DFT results

Ga₄Sb₃As in P4̄3m, #215 / HSE06+D3 / calculated band gap 0.52 eV; vs experiment: GaAs0.25Sb0.75 (alloy, F-43m): band gap 0.68 eV (polycrystal, 300 K, optical)
Tl₂PbSiTe₄ in I4̄2m, #121 / HSE06 / calculated band gap 1.05 eV
La₂NF in R3̄m, #166 / r²SCAN / calculated band gap 0.00 eV
TiGe₂O₆ in P3̄1m, #162 / r²SCAN / calculated band gap 2.53 eV
Ti4O5 in I4/m / r²SCAN+rVV10 / calculated band gap 0.00 eV
AgZn₂GaS₄ in I4̄2m, #121, start: HSE06 / GW (G0W0 from HSE06) / calculated band gap 3.24 eV
CsAgTe in Pmma, #51 / HSE06 / calculated band gap 2.19 eV
Tb in Fm-3m, no spin / r²SCAN (remark: 4f levels left out) / calculated band gap 0.00 eV; vs experiment: Tb (P63/mmc): band gap 0 eV (a metal, no gap)
BiSc₅Te₄ in Immm, #71 / r²SCAN / calculated band gap 0.00 eV
Lu8Bi7TaO32 in C2 / HSE06 / calculated band gap 2.46 eV
CaGe₃O₄ in P6̄2c, #190 / r²SCAN / calculated band gap 2.58 eV
SrCa(O₂)₂ in C2/m, #12 / HSE06 / calculated band gap 4.90 eV
Ag₂CdSnTe₄ in I4̄2m, #121 / HSE06+D3 / calculated band gap 0.70 eV
DyBiSe3 in R3m / HSE06 (remark: 4f levels left out) / calculated band gap 1.58 eV
In₄As₃P in I4̄2m, #121 / HSE06 / calculated band gap 0.67 eV
thallium(I) carbonate in C2/m, #12 / r²SCAN+rVV10 / calculated band gap 3.04 eV
Zr₃AlN in Cmcm, #63 / PBEsol / calculated band gap 0.00 eV
Pr₆Zn₅ in Immm, #71 / r²SCAN (remark: 4f levels left out) / calculated band gap 0.00 eV
LiBe4P3 in R-3m / GW (G0W0 from r²SCAN) / calculated band gap 1.75 eV
Cs₂Pd₃Te₄ in Fmmm, #69 / r²SCAN+rVV10 / calculated band gap 0.73 eV
Ag₂Al₂SeS₃ in C2, #5 / HSE06 / calculated band gap 2.90 eV
Nb₂Pd₃Se₈ in Pbam, #55 / HSE06 / calculated band gap 1.01 eV
AuTaO3 in C2/m / HSE06 / calculated band gap 2.57 eV
BeSiAsP in Cc, #9 / evGW0 / calculated band gap 2.03 eV
Hg₈Cd₇WTe₈S₈ in P1, #1 / HSE06 / calculated band gap 0.62 eV
MgZn₂S₃ in Fdd2, #43 / HSE06 / calculated band gap 3.71 eV
Mg₁₆ZrSn₈Ge₇P₃₂ in I4̄, #82 / r²SCANh / calculated band gap 2.16 eV
Cu2ZnSnS4 in Pmn21 / r²SCAN+rVV10 / calculated band gap 0.40 eV
magnesium oxide in Pm3̄m, #221 / HSE06 / calculated band gap 4.32 eV; vs experiment: MgO (Fm-3m): band gap 7.8 eV
Rb4ZrSe4 in P42/nmc / r²SCAN+rVV10 / calculated band gap 3.18 eV
TaMo₂ in I4/mmm, #139 / r²SCAN+rVV10 / calculated band gap 0.00 eV
scheelite-type europium(II) molybdate / HSE06 / calculated band gap 1.55 eV